DFT results

LDA predicts that C4H4Cl2HgN2O (P21/c) (at 6 GPa) has a calculated smallest direct gap of 2.731 eV. HSE06 gives CaB2F8 (P-3m1, No. 164) (biaxial ε_∥ = +1.6%, (0001) plane) a calculated smallest direct gap of 10.08 eV. B3LYP gives C12H6Te6 (C2/c, No. 15) a calculated smallest direct gap of 1.861 eV. MN12-SX predicts that CaCdOS (P63mc, No. 186) (uniaxially strained by +1.5% along [0001]) has a calculated smallest direct gap of 2.619 eV. r²SCAN gives Hg4Mg2SeTe5 (Cm, No. 8) (remark: doubtful) a calculated smallest direct gap of 0.360 eV. HISS gives C10H4Br2N4S4 (P21/c) (at 2 GPa) a calculated smallest direct gap of 2.001 eV and a hole mass (harmonic mean over directions) of 1.004 m_e. r²SCAN gives wolframite-type zinc tungsten oxide (lattice parameters set to MnWO4 values) a calculated smallest direct gap of 3.305 eV. vdW-DF-C09 predicts that CsYHgSe3 (Cmcm, No. 63) (uniaxially strained by -0.75% along [010]) has a calculated smallest direct gap of 1.516 eV. In experiments on unstrained CsYHgSe3 (Cmcm), the band gap is 2.54 eV (single crystal, (001) face, single-crystal optical absorption). GGA-PBEsol gives SrBa2Te3 (P-3m1) a calculated smallest direct gap of 1.933 eV. HSE06 gives HgZn4S3Se2 (I-4m2) a calculated smallest direct gap of 1.914 eV. HSE06+D3(BJ) gives C2H9N4Te4P (Cc, No. 9) a calculated smallest direct gap of 1.673 eV and a hole mass (harmonic mean over directions) of 0.869 m_e. HSE06 predicts that Al4ZrTiO10 (Amm2, No. 38) has a calculated smallest direct gap of 5.026 eV. DD-PBE0 predicts that LiLaO2 (P4/nmm, No. 129) has a calculated smallest direct gap of 3.388 eV. HSE06 gives tritin tetraoxide (P21/c, No. 14) a calculated smallest direct gap of 2.760 eV. r2SCAN+rVV10 gives ordered Sn0.45Ge0.15Si0.4 (C2, No. 5) (remark: doubtful: the gap is so narrow that the bands may be crossed or inverted) a calculated smallest direct gap of 0.041 eV. LC-ωPBE gives BaGeAs2O8 (C2/m) a calculated smallest direct gap of 10.75 eV. TM gives Ga4Al3N3As4 (Imm2, No. 44) (remark: doubtful: the gap is so narrow that the bands may be crossed or inverted) a calculated smallest direct gap of 0.069 eV. HSE06 gives AuAlS2 (I-42d, No. 122) a calculated smallest direct gap of 1.932 eV and a hole mass (harmonic mean over directions) of 0.778 m_e. LDA gives InGa5P6 (Pmm2, No. 25) a calculated smallest direct gap of 1.317 eV. GW (G0W0 from PBE) gives CaWO4 (I41/a) (+3% uniaxial strain along [001]) a calculated smallest direct gap of 6.119 eV. MS2 predicts that Cu2AlGaSSe3 (P1) has a calculated smallest direct gap of 1.028 eV. TASK predicts that Hg4SnTe4Se (Cm, No. 8) has a calculated smallest direct gap of 0.894 eV. HSE06 gives CdHg2ZnS4 (P3m1, No. 156) a calculated smallest direct gap of 1.143 eV and a hole mass (harmonic mean over directions) of 0.319 m_e. SCAN+rVV10 predicts that Au2ZnSiS3Te (Cm, No. 8) has a calculated smallest direct gap of 0.628 eV.